First-principles data

Compound & Symmetry & Case & experimental value & Functional & Remark & Result \\
\hline
Pb2Au & I4/mcm & - & - & LDA & - & DOS within ~0.2 eV of EF 0.347 states/eV per atom \\
Be2CsBO3F2 & R32 & - & optical gap = 8.23 eV (UV absorption edge) & HSE06@PBE & - & calculated Eg 7.9 eV \\
PtSSe & - & sheet & - & revPBE & - & calculated Eg 1.6 eV \\
ZnPbSeTe & R3m & - & - & TASK & - & effective mass of electrons 0.55 m0 \\
MoNb & R-3m & - & - & PBE & - & density 9.053 g/cc; mean nearest-neighbor separation 2.740 Å; a-axis length 3.109 Å; c lattice constant 12.42 Å; average of the 12 shortest interatomic distances from the Nb site 2.924 Å \\
CdAu2Ni2Ge & P-6m2 & - & - & PBE & - & density 12.34 g/cc; mean nearest-neighbor separation 2.622 Å; a-axis length 4.406 Å; c lattice constant 5.576 Å; average of the 14 shortest interatomic distances from the Au site 2.885 Å \\
Ga2Ni2N & P4/mmm & - & - & PBE & doubtful: it includes the strain energy of another functional's geometry & ΔHf 0.3 eV atom⁻¹ \\
hafnium oxysulfide & P213 & - & - & HSE06@PBE & - & calculated Eg 4.1 eV \\
potassium tetrachloroplatinate & P4/mmm & - & - & PBE & - & calculated Eg 1.9 eV \\
ordered Y3Sc0.5In0.5N4 & C2/m & - & - & r2SCAN & - & calculated direct band gap 1.113 eV \\
AuCu5Br6 & P3m1 & - & - & LDA & - & calculated Eg 0.4 eV \\
Ga3ScMg2O8 & R-3m & - & - & mBJ & doubtful & harmonic mean of the directional hole effective masses 2.181 m0 \\
ScTlSSe & R3m & - & - & SevenNet-l3i5 (machine-learned potential) & - & ΔHf -1.3 eV atom⁻¹ \\
InAl5N3As3 & P3m1 & at 4 GPa & - & PBE & - & DOS within ~0.4 eV of EF 0.217 states/eV per atom \\
Al3BN4 & Pm & at 8 GPa & - & GW (G0W0@PBEsol) & - & calculated direct band gap 6.074 eV \\
ordered Ge2.5Si0.5N4 & Pm & -2.4% biaxial strain in the (001) plane & - & PBEsol & - & first-shell N bond distance (max.) 1.860 Å; ε⊥ (normal to the (001) plane) 1.944 % \\
AlCuCo & Imma & at 4 GPa & - & PBEsol & - & average volume per atom 12 Å³ per atom \\
MgCoO2 & R3m & - & - & PBE & not the ground state & largest atomic spin magnetic moment 2.479 μB \\
Zr3Hf2CN4 & I4mm & -1% uniaxial strain along [110] & - & PET-OMat-S (machine-learned potential) & - & average volume per atom 12 Å³ per atom \\
ZnGePAs & R3m & +2% biaxial strain in the (0001) plane, other dimensions held & - & LDA & - & DOS within ~0.2 eV of EF 0.213 states/eV per atom; mean Fermi velocity ⟨vF⟩ 4.463 10⁵ m/s; E_strained − E_unstrained 9.132 meV/atom; average in-plane stress (tensile positive) 3.335 GPa \\
VSi2C3 & P3m1 & on the lattice of MoSi2C3 & - & PBE & - & mean nearest-neighbor separation 1.922 Å; average of the 4 shortest interatomic distances from the V site 1.983 Å \\
SnW3Se5Te3 & Pm & -4.5% uniaxial strain along [010], other dimensions held & - & vdW-DF2 & - & DOS within ~0.4 eV of EF 0.269 states/eV per atom \\
NbHfCN & P4/mmm & on the lattice of TiNbCN & - & MS2 & - & calculated Eg 0.0 eV \\
PbAl2HfO6 & P4/mmm & - & - & r2SCAN & - & effective mass of electrons 0.56 m0 \\